{"compound": "BaSrCa2Ti4O12", "space_group": "I4/mmm", "method": "rigid-ion Morse (force field)", "V/N [Å^3/atom]": 11.9}
{"compound": "WN (tungsten mononitride)", "space_group": "P6_3mc, No. 186", "method": "PBE", "V/N [Å^3/atom]": 11.9, "expt.": "WN (P-6m2): volume = 10.23 Å³/atom (diffraction)"}
{"compound": "Ni2MgSn", "space_group": "Fm-3m", "method": "SevenNet-0 (machine-learned potential)", "V/N [Å^3/atom]": 14.6, "expt.": "volume = 14.17 Å³/atom (diffraction)"}
{"compound": "Li4RhH4", "space_group": "I4/m, No. 87", "method": "PBEsol", "V/N [Å^3/atom]": 8.8, "expt.": "volume = 9.18 Å³/atom (diffraction)"}
{"compound": "ordered Cd0.25Mg0.75Te", "space_group": "Pm, No. 6", "method": "PBEsol", "V/N [Å^3/atom]": 33.6}
{"compound": "ordered Na2Se2.5S0.5", "space_group": "Cm, No. 8", "method": "r2SCAN+rVV10", "V/N [Å^3/atom]": 23.7}
{"compound": "Zr3RuW2Si3", "space_group": "Amm2", "method": "MACE-MPA-0 (machine-learned potential)", "V/N [Å^3/atom]": 16.5}
{"compound": "In5B2AlP8", "space_group": "Pm, No. 6", "method": "GFN1-xTB (tight binding)", "V/N [Å^3/atom]": 21.9}
{"compound": "GaAlO3", "space_group": "R3, No. 146", "method": "RPBE+D3", "V/N [Å^3/atom]": 9.8}
{"compound": "ordered Hf0.5Ti0.5S2", "space_group": "P2_12_12, No. 18", "method": "PBE", "V/N [Å^3/atom]": 20.9}
{"compound": "AlInGa6P4As4", "space_group": "P1, No. 1", "method": "GFN1-xTB (tight binding)", "V/N [Å^3/atom]": 23.1}
{"compound": "Ti3NbC4", "space_group": "Pm-3m, No. 221", "method": "r²SCAN", "V/N [Å^3/atom]": 10.4}
{"compound": "GaNbO4 (gallium niobate)", "space_group": "C2/m, No. 12", "method": "MACE-MPA-0+D3(BJ) (machine-learned potential)", "V/N [Å^3/atom]": 12.8, "expt.": "GaNbO4 (C2): volume = 12.59 Å³/atom (diffraction)"}
{"compound": "B2AsSb", "space_group": "R3m, No. 160", "method": "PBE+D4", "V/N [Å^3/atom]": 15.8}
{"compound": "PbSi5Ge6", "space_group": "Cm, No. 8", "method": "PET-MAD-S 1.6 (machine-learned potential)", "V/N [Å^3/atom]": 22.9}
{"compound": "FeAlF5", "space_group": "Immm, No. 71", "method": "PET-OMat-S (machine-learned potential)", "V/N [Å^3/atom]": 12.3, "expt.": "volume = 11.71 Å³/atom (diffraction)"}
{"compound": "ScTaGe4", "space_group": "F222", "method": "SevenNet-l3i5 (machine-learned potential)", "V/N [Å^3/atom]": 17.4}
{"compound": "Ru2Ni2SnGeSi2", "space_group": "Pm, No. 6", "method": "SevenNet-l3i5 (machine-learned potential)", "remark": "doubtful: it relaxed to a cell whose proportions differ from the given one's by over 8%", "V/N [Å^3/atom]": 14.6}
{"compound": "Na2Li2B2O5", "space_group": "P1, No. 1", "method": "MACE-MPA-0 (machine-learned potential)", "V/N [Å^3/atom]": 10.7, "expt.": "Na2Li2B2O5 (Cmcm): volume = 10.07 Å³/atom (296 K, diffraction)"}
{"compound": "CoNi2Si6", "space_group": "Immm, No. 71", "method": "PBEsol", "V/N [Å^3/atom]": 12.7}
{"compound": "rhombohedral bismuth", "method": "PBE", "V/N [Å^3/atom]": 36.8, "expt.": "volume = 35.38 Å³/atom (diffraction)"}
{"compound": "Ga2Al2NAsP2", "space_group": "Pm, No. 6", "method": "GFN1-xTB (tight binding)", "V/N [Å^3/atom]": 19.8}
{"compound": "rhombohedral cesium germanium bromide", "space_group": "R3m, No. 160", "method": "SevenNet-0 (machine-learned potential)", "V/N [Å^3/atom]": 39.2}
{"compound": "CsRbAgInCl6", "space_group": "F-43m, No. 216", "method": "PBE", "V/N [Å^3/atom]": 29.8}
{"compound": "HfZr3Se2S6", "space_group": "C2, No. 5", "method": "GFN1-xTB (tight binding)", "V/N [Å^3/atom]": 24.5}
{"compound": "sulvanite Cu3VS4", "space_group": "P-43m", "method": "PBE", "V/N [Å^3/atom]": 20.1, "expt.": "volume = 19.59 Å³/atom (diffraction)"}
{"compound": "BaSrZnTeO6", "space_group": "F-43m, No. 216", "method": "PBE", "V/N [Å^3/atom]": 14.1}
{"compound": "PdAuSn8", "space_group": "C222, No. 21", "method": "PET-OMAD-S (machine-learned potential)", "V/N [Å^3/atom]": 24.1}
{"compound": "La2B4O8BrCl", "space_group": "P1, No. 1", "method": "MACE-MPA-0 (machine-learned potential)", "V/N [Å^3/atom]": 14.3}
{"compound": "Ag3AuHg4Te4I4", "space_group": "Pm, No. 6", "method": "PET-OMAD-S (machine-learned potential)", "V/N [Å^3/atom]": 33.2}
{"compound": "TbYZr2Ru4Cu4", "space_group": "P3m1, No. 156", "method": "PET-OMat-S (machine-learned potential)", "V/N [Å^3/atom]": 16.7}
{"compound": "CaMg2", "space_group": "P63/mmc", "method": "PBEsol", "V/N [Å^3/atom]": 27.6, "expt.": "volume = 28.74 Å³/atom (293 K, diffraction)"}